At the r²SCAN level, lanthanum platinum silicide (La$_3$Pt$_4$Si$_4$) in Immm, orthorhombic shows a shear modulus G of 44.3 GPa, a modulus of elasticity of 119 GPa, a Poisson's coefficient ν of 0.34, a volumetric mass density of 9.68 g/cm^3, a bulk modulus B of 123 GPa and a universal elastic anisotropy index of 0.27.
At the r2SCAN+rVV10 level, C11H14Cl2O in P21 shows a shear modulus G of 3.9 GPa, a modulus of elasticity of 10.6 GPa, a Poisson's coefficient ν of 0.34, a volumetric mass density of 1.46 g/cm^3, a bulk modulus B of 11.0 GPa and a universal elastic anisotropy index of 3.8.
At the r²SCAN level, K2PdF6 in P-3m1 shows a shear modulus G of 16.1 GPa, a modulus of elasticity of 41.5 GPa, a Poisson's coefficient ν of 0.29, a volumetric mass density of 3.80 g/cm^3, a bulk modulus B of 32.5 GPa and a universal elastic anisotropy index of 0.70.
At the r²SCAN level, yttrium rhodium iridium boride (Y$_2$RhIr$_4$B$_4$) in Fmmm, orthorhombic shows a shear modulus G of 117 GPa, a modulus of elasticity of 298 GPa, a Poisson's coefficient ν of 0.27, a volumetric mass density of 12 g/cm^3, a bulk modulus B of 219 GPa and a universal elastic anisotropy index of 0.27.
At the r²SCAN level, sodium nickel hydride (NaNiH$_3$) in Pm$\bar{3}$m, cubic shows a shear modulus G of 66.0 GPa, a modulus of elasticity of 155 GPa, a Poisson's coefficient ν of 0.17, a volumetric mass density of 3.60 g/cm^3, a bulk modulus B of 78.5 GPa and a universal elastic anisotropy index of 0.00. Experiment gives it a bulk modulus of 69.9 GPa (powder, 295 K, in situ synchrotron XRD on decompression).
According to r2SCAN+U, Sr3Fe2ZrO9 in P-3m1 has a shear modulus G of 94.0 GPa, a modulus of elasticity of 236 GPa, a Poisson's coefficient ν of 0.25, a volumetric mass density of 5.50 g/cm^3, a bulk modulus B of 160 GPa and a universal elastic anisotropy index of 0.01.
According to r²SCAN, barium magnesium copper phosphide (Ba$_3$Mg$_2$Cu$_2$P$_4$) in P$\bar{3}$m1, trigonal has a shear modulus G of 40.3 GPa, a modulus of elasticity of 98.4 GPa, a Poisson's coefficient ν of 0.22, a volumetric mass density of 4.45 g/cm^3, a bulk modulus B of 59.1 GPa and a universal elastic anisotropy index of 0.03.
According to r²SCAN, intermetallic SrY$_4$In$_5$ in P4/mmm, tetragonal has a shear modulus G of 21.1 GPa, a modulus of elasticity of 55.8 GPa, a Poisson's coefficient ν of 0.32, a volumetric mass density of 6.08 g/cm^3, a bulk modulus B of 52.3 GPa and a universal elastic anisotropy index of 5.8.
According to r²SCAN, strontium silver tungsten oxide (Sr$_2$AgWO$_6$) in C2/m, monoclinic has a shear modulus G of 36.6 GPa, a modulus of elasticity of 99.0 GPa, a Poisson's coefficient ν of 0.35, a volumetric mass density of 6.78 g/cm^3, a bulk modulus B of 102 GPa and a universal elastic anisotropy index of 1.7.
According to r²SCAN, BaCdFP in P4/nmm, tetragonal has a shear modulus G of 29.2 GPa, a modulus of elasticity of 73.9 GPa, a Poisson's coefficient ν of 0.27, a volumetric mass density of 5.53 g/cm^3, a bulk modulus B of 52.0 GPa and a universal elastic anisotropy index of 0.36.
According to r²SCAN, intermetallic LaPd$_4$Ga$_6$ in P$\bar{6}$m2, hexagonal has a shear modulus G of 35.0 GPa, a modulus of elasticity of 95.5 GPa, a Poisson's coefficient ν of 0.37, a volumetric mass density of 8.60 g/cm^3, a bulk modulus B of 119 GPa and a universal elastic anisotropy index of 0.09.
At the r2SCAN+rVV10 level, wurtzite HgTe in P63mc shows a shear modulus G of 12.8 GPa, a modulus of elasticity of 34.9 GPa, a Poisson's coefficient ν of 0.36, a volumetric mass density of 7.84 g/cm^3, a bulk modulus B of 42.8 GPa and a universal elastic anisotropy index of 0.38. In experiments on HgTe (F-43m), the shear modulus is 14.7 GPa, the Young's modulus is 39.4 GPa (290 K, Hill average from single-crystal stiffnesses), the Poisson's ratio is 0.35 (290 K, Hill average from single-crystal stiffnesses), the density is 8.2 g/cm³ (300 K) and the bulk modulus is 45.5 GPa.
According to r²SCAN, calcium thulium sulfide (CaTm$_2$S$_4$) in Pnma, orthorhombic has a shear modulus G of 37.2 GPa, a modulus of elasticity of 94.9 GPa, a Poisson's coefficient ν of 0.28, a volumetric mass density of 5.25 g/cm^3, a bulk modulus B of 70.7 GPa and a universal elastic anisotropy index of 0.45. Measurements on it find a density of 5.25 g/cm³ (orthorhombic).
At the r2SCAN+rVV10 level, tetradymite Bi$_2$STe$_2$ shows a shear modulus G of 18.4 GPa, a modulus of elasticity of 46.0 GPa, a Poisson's coefficient ν of 0.25, a volumetric mass density of 7.33 g/cm^3, a bulk modulus B of 27.3 GPa and a universal elastic anisotropy index of 1.8. As measured, Bi2STe2 (R-3m) has a density of 7.581 g/cm³ (tetradymite, natural mineral).
According to r²SCAN, lanthanum iridium indium silicide (La$_3$IrIn$_3$Si$_2$) in P$\bar{6}$2m, hexagonal has a shear modulus G of 51.3 GPa, a modulus of elasticity of 127 GPa, a Poisson's coefficient ν of 0.24, a volumetric mass density of 7.70 g/cm^3, a bulk modulus B of 80.5 GPa and a universal elastic anisotropy index of 0.26.
According to r²SCAN, intermetallic HfTiIr in Imma, orthorhombic has a shear modulus G of 87.9 GPa, a modulus of elasticity of 229 GPa, a Poisson's coefficient ν of 0.30, a volumetric mass density of 13.5 g/cm^3, a bulk modulus B of 190 GPa and a universal elastic anisotropy index of 0.61.
At the r²SCAN level, yttrium zirconium oxide (Y$_4$Zr$_3$O$_{12}$) in P$\bar{1}$, triclinic shows a shear modulus G of 81.3 GPa, a modulus of elasticity of 210 GPa, a Poisson's coefficient ν of 0.29, a volumetric mass density of 5.41 g/cm^3, a bulk modulus B of 167 GPa and a universal elastic anisotropy index of 0.26.
At the r2SCAN+U level, strontium iron molybdenum oxide (Sr$_3$Fe$_2$MoO$_9$) in P$\bar{3}$m1, trigonal shows a shear modulus G of 86.8 GPa, a modulus of elasticity of 221 GPa, a Poisson's coefficient ν of 0.27, a volumetric mass density of 5.54 g/cm^3, a bulk modulus B of 160 GPa and a universal elastic anisotropy index of 0.07.
According to r2SCAN+U, CaMnO$_8$P$_2$ in C2/m, monoclinic has a shear modulus G of 63.4 GPa, a modulus of elasticity of 153 GPa, a Poisson's coefficient ν of 0.21, a volumetric mass density of 3.41 g/cm^3, a bulk modulus B of 77.8 GPa and a universal elastic anisotropy index of 0.83.
At the r²SCAN level, Zr12CuAl3 in P4/mmm shows a shear modulus G of 48.5 GPa, a modulus of elasticity of 125 GPa, a Poisson's coefficient ν of 0.29, a volumetric mass density of 6.21 g/cm^3, a bulk modulus B of 101 GPa and a universal elastic anisotropy index of 0.36.
At the r²SCAN level, intermetallic Sc$_2$MgRh$_4$In in P4/mmm, tetragonal shows a shear modulus G of 72.6 GPa, a modulus of elasticity of 188 GPa, a Poisson's coefficient ν of 0.29, a volumetric mass density of 8.32 g/cm^3, a bulk modulus B of 152 GPa and a universal elastic anisotropy index of 0.01.
According to r²SCAN, C$_2$InLiN$_4$ in Pbcn, orthorhombic has a shear modulus G of 25.6 GPa, a modulus of elasticity of 68.8 GPa, a Poisson's coefficient ν of 0.34, a volumetric mass density of 3.54 g/cm^3, a bulk modulus B of 61.7 GPa and a universal elastic anisotropy index of 4.9.
At the r²SCAN level, indium tungsten oxide (In$_6$WO$_{12}$) in R$\bar{3}$, rhombohedral shows a shear modulus G of 69.6 GPa, a modulus of elasticity of 184 GPa, a Poisson's coefficient ν of 0.32, a volumetric mass density of 7.55 g/cm^3, a bulk modulus B of 174 GPa and a universal elastic anisotropy index of 0.36.
According to r²SCAN, platinum copper phosphide (Pt$_5$CuP) in P4/mmm, tetragonal has a shear modulus G of 72.0 GPa, a modulus of elasticity of 196 GPa, a Poisson's coefficient ν of 0.36, a volumetric mass density of 17.1 g/cm^3, a bulk modulus B of 235 GPa and a universal elastic anisotropy index of 0.60.